Simulation summary

We ran GGA-PBEsol on TaAl3 (No. 221) and found that its calculated energy gap is 0.00 eV. Measurements on TaAl3 (I4/mmm) find a band gap of 0 eV (metallic, no gap).
We ran PET-OMat-S (machine-learned potential) on In4TiAlAs5P (No. 8) and found that its frequency of the lowest Γ-point optical mode (negative values denote imaginary frequencies) is 42.72 1/cm.
We ran MACE-MPA-0 (machine-learned potential) on MgCo6Si6 (No. 191) and found that its G_Hill is 91.16 GPa, its isotropic Young's modulus in the Voigt–Reuss–Hill (VRH) scheme is 233.8 GPa, its C11 is 287.6 GPa, its C12 is 112.5 GPa, its C13 is 98.75 GPa and its C33 is 435.4 GPa.
When Sc2AlN3 (No. 164) is calculated with GGA-PBEsol, the unit-cell parameter a is 3.075 Å, the c lattice constant is 14.95 Å, the mass density is 4.311 g/cm^3 and the average nearest-neighbour interatomic distance is 2.153 Å.
When Cd4SeSTe2 (No. 6) (+1.2% biaxial strain in the (001) plane) is calculated with GGA-PBEsol, the ΔE vs. the undeformed cell is 1.528 meV per atom and the average of the two in-plane principal stresses (tension taken as positive) is 0.750 GPa.
We ran GGA-PBE on Tl3Mg (P63/mmc) (-3% uniaxial strain along [11-20]) and found that its ΔE vs. the undeformed cell is 2.064 meV per atom and its σ (uniaxial, tension positive) is -0.266 GPa.
When CoAgInSb (No. 31) is calculated with PET-OMat-S (machine-learned potential), the frequency of the lowest Γ-point optical mode (negative values denote imaginary frequencies) is 41.30 1/cm.
When LiAgCl2 (No. 166) is calculated with PET-MAD-S 1.6 (machine-learned potential), the C44 is 14.92 GPa.
When In2GaAlSb4 (P-4m2) (+2% uniaxial strain along [001]) is calculated with MACE-MPA-0 (machine-learned potential), the ΔE vs. the undeformed cell is 1.444 meV per atom and the σ (uniaxial, tension positive) is 0.725 GPa.
We ran GGA-PBEsol on Ba2ZrTiO6 (No. 38) (+3% biaxial strain in the (001) plane) and found that its mean atomic volume is 14.5 Å^3/atom.
When PbBr2 (No. 64) (+1% biaxial strain in the (001) plane) is calculated with rev-vdW-DF2, the mean atomic volume is 36.7 Å^3/atom. In the lab, unstrained PbBr2 (Pnma) shows a volume of 30.32 Å³/atom (diffraction).
We ran PET-OMAD-S (machine-learned potential) on SnGe2S3 (No. 8) (remark: doubtful: it relaxed to a cell whose proportions differ from the given one's by over 8%) and found that its formation enthalpy is -0.33 eV/atom.
We ran GGA-PBE on CoCrGe2 (No. 4) and found that its electronic density of states near the Fermi level (within about 0.2 eV) is 0.715 states/eV per atom, its spin polarization near E_F is -17.00 % and its maximum spin magnetic moment on a single atom is 0.855 Bohr magnetons.
We ran WC+SOC on Te (No. 221) (-3% uniaxial strain along [110], other dimensions held) and found that its calculated energy gap is 0.00 eV. When unstrained Te (hexagonal, P3121) is measured, the band gap is 0.34 eV.
We ran GGA-PBEsol on a nanosheet of MnFeTe2 (+2% uniaxial strain in its plane, at right angles to a shortest lattice vector) and found that its average nearest-neighbour interatomic distance is 2.542 Å, its z_max − z_min of the atomic positions is 3.625 Å, its minimum distance from Fe to its nearest neighbors is 2.540 Å, its longest center-to-vertex distance in the Fe coordination polyhedron is 2.560 Å and its in-plane lateral strain is -2.101 %.
When Hf2ZrS6 (No. 148) (+2% biaxial strain in the (0001) plane) is calculated with SevenNet-0+D3(BJ) (machine-learned potential) (remark: without LO-TO splitting), the highest-frequency Γ mode without LO–TO splitting is 332 1/cm.
We ran PET-OMat-S (machine-learned potential) on CuGe2 (No. 140) (started as Fmmm) and found that its mean atomic volume is 16.3 Å^3/atom.
When AgSn2 (No. 191) (at 4 GPa) is calculated with r2SCAN meta-GGA, the electronic density of states near the Fermi level (within about 0.2 eV) is 0.344 states/eV per atom.
We ran GGA-PBE on Bi3N5 (No. 44) and found that its calculated energy gap is 0.00 eV.
We ran rev-vdW-DF2 on CdHg2ZnTe4 (No. 25) (+1.2% uniaxial strain along [001]) and found that its mean atomic volume is 34.8 Å^3/atom.
We ran GGA-PBEsol on InAl2N3 (P3m1) (-4.5% biaxial strain in the (0001) plane) and found that its frequency of the lowest Γ-point optical mode (negative values denote imaginary frequencies) is 95.14 1/cm.
We ran r2SCAN meta-GGA on AgLiNb2O6 (No. 146) (on the lattice of NaLiNb2O6) and found that its calculated lowest direct bandgap is 2.508 eV.
When Mg2CdZnS4 (No. 8) is calculated with r2SCANh, the calculated energy gap is 3.39 eV.
When ordered Mg0.5Zn0.5Se (No. 160) (+1% uniaxial strain along [11-20]) is calculated with GGA-PBEsol, the mean atomic volume is 24.3 Å^3/atom.